At the MACE-MPA-0+D3(BJ) (machine-learned potential) level, InSiS3 (P-31m) shows an average volume per atom of 21.6 Å³ per atom. According to DFT-PBEsol, Ga4BAs4Sb (R3m) has an average volume per atom of 22.0 Å³ per atom. At the DFT (LDA) level, Au3Ge (Imm2) shows an average volume per atom of 17.5 Å³ per atom. According to rev-vdW-DF2, PNO2F6 (C2/m) (at 0.5 GPa) has an average volume per atom of 11.5 Å³ per atom. According to DFT-PBEsol, Ti4TaAl5 (P4/mmm) has an average volume per atom of 15.9 Å³ per atom. At the DFT-r2SCAN level, AgGaSe2 (Aem2) shows an average volume per atom of 25.1 Å³ per atom. Measurements on AgGaSe2 (I-42d) find a volume of 24.26 Å³/atom (diffraction). At the DFT-PBEsol level, YCo2In (P63/mmc) shows an average volume per atom of 17.0 Å³ per atom. At the DFT (LDA) level, LiLuS2 (R-3m) shows an average volume per atom of 18.1 Å³ per atom. At the DFT-r2SCAN level, ZrMn6GaSn5 (P-6m2) shows an average volume per atom of 18.5 Å³ per atom. According to DFT-PBEsol, Fe3As2O8 (P-1) ((001) in-plane biaxial strain of -2%) has an average volume per atom of 12.0 Å³ per atom. At the rVV10 level, C34H20F4O2 (P-1) (at 3 GPa) shows an average volume per atom of 8.6 Å³ per atom. When C34H20F4O2 (P-1) at ambient pressure is measured, the volume is 10.09 Å³/atom (93 K, diffraction). According to rigid-ion Morse (force field), SrCa4O5 (C2/m) has an average volume per atom of 14.2 Å³ per atom.